Calculated properties

Calculations on the (111) surface plane of B32 LiZn (14.2 Å thick) with DFT-LDA yield a calculated Eg of 0.00 eV.
Calculations on a neutral C vacancy (V_C) (next to 1 Ge and 3 Si) in ordered Ge0.5Si0.5C (space group No. 156) (-1% biaxial strain in the (0001) plane, 32-atom supercell) with r2SCAN meta-GGA yield a calculated largest spacing between adjacent energy levels near the Fermi level of 0.321 eV and a calculated gap between the highest occupied and lowest unoccupied levels of 0.207 eV.
Calculations on Pb substituting for Ga in In3GaP4 (space group P-43m) (1 in 4) with r²SCAN+D3(BJ) yield a calculated largest spacing between adjacent energy levels near the Fermi level of 0.587 eV and a calculated gap between the highest occupied and lowest unoccupied levels of 0.000 eV. Experiment gives In0.75Ga0.25P (P63mc) a band gap of 1.6 eV (nanostructure, 10 K, photoluminescence assigned to band-to-band emission).
Calculations on the (100) surface plane of rutile vanadium dioxide (space group No. 136) (9.1 Å thick) with GGA-PBEsol (remark: doubtful) yield a N(E) within ~0.2 eV of EF of 0.664 states/eV per atom.
Calculations on B substituting for Ge (B_Ge) (site 3 of 4) in Ge2Si (space group No. 2) (1-in-16 replacement) with SevenNet-0 (machine-learned potential) yield a ΔE_sub of 1.07 eV.
With DFT-LDA, we obtain for the (001) surface plane of sodium thioarsenate (space group No. 217) (14.0 Å thick) (remark: doubtful: it includes the strain energy of another functional's geometry) a surface formation energy of 0.45 J m-2.
With GGA-PBEsol, we obtain for the (101) surface plane of zinc thiogallate (space group No. 121) (18.6 Å thick) a nearest-neighbor distance averaged over all atoms of 2.258 Å, a distance between the top and bottom atomic planes of the slab of 17.70 Å and a shortest interatomic distance of 2.144 Å.
With HSE06@PBE, we obtain for a sheet of Hg3B2O6 (space group R-3c) (1 layer) an ionisation energy of 7.85 eV.